crystal	symmetry	case	theory	remark	computed energy gap [eV]	lab value
wolframite InTaO4	P2/c, No. 13	-	HSE06@PBE	-	5.46	-
AgHF2	R-3m	at 4 GPa	rSCAN	-	1.95	-
Y2Sc3N5	R-3m, No. 166	-	AM05	-	0.00	-
ordered GaTe0.75Se0.25	P3m1, No. 156	-	PBE+D3(BJ)	-	0.25	-
cubic WO3	-	+1.5% uniaxial strain parallel to [111]	PBE0@PBE	-	2.76	unstrained WO3 (monoclinic): band gap = 2.6 eV (approximate value)
Fe2Si3	P-4c2, No. 116	+2.25% biaxial strain parallel to (001), zero out-of-plane strain	DFT-PBEsol	doubtful: the gap is so narrow that the bands may be crossed or inverted	0.14	-
HfSSe	P3m1, No. 156	-	HSE06@PBE	-	1.37	-
PtSn4-type IrSn4	-	(001)-plane biaxial strain: +0.75%	revPBE	-	0.00	unstrained IrSn4 (I41/acd): band gap = 0 eV (a metal, no gap)